hexagonal tin diselenide (SnSe2) (space group #180); MACE-MPA-0 (machine-learned potential) (remark: doubtful: it relaxed to a cell whose proportions differ from the given one's by over 8%); volume: 43.8 Å³ per atom [experimental value: SnSe2 (P-3m1): volume 25.64 Å³/atom (diffraction)]
tetragonal TiTa2Ru3 (space group #123); PET-OMat-S (machine-learned potential); volume: 15.5 Å³ per atom
trigonal MgAl2 (space group #164); MEAM (force field); volume: 18.7 Å³ per atom
TiO2-II (space group Pbcn); rigid-ion Morse (force field); volume: 10.4 Å³ per atom [experimental value: TiO2 (P42/mnm): volume 10.39 Å³/atom (diffraction)]
tetragonal WPt (space group #123); PBE; volume: 15.6 Å³ per atom
hexagonal CoCu (space group #194); SevenNet-0 (machine-learned potential); volume: 11.4 Å³ per atom
orthorhombic In2AlGaPAs3 (space group #25); PBEsol; volume: 24.7 Å³ per atom
trigonal Ta3NbV2N6 (space group #143); RPBE; volume: 11.1 Å³ per atom
monoclinic Ir2PdNiSiGe3 (space group #6); LDA; volume: 14.5 Å³ per atom
monoclinic ordered Ge0.25Si0.75 (space group #8); LDA; volume: 20.9 Å³ per atom
cubic ordered Si0.375Ge0.625 (space group #215); PET-OMat-S (machine-learned potential); volume: 22.4 Å³ per atom
tetragonal La6In8ICl (space group #87); MACE-MPA-0 (machine-learned potential); volume: 29.4 Å³ per atom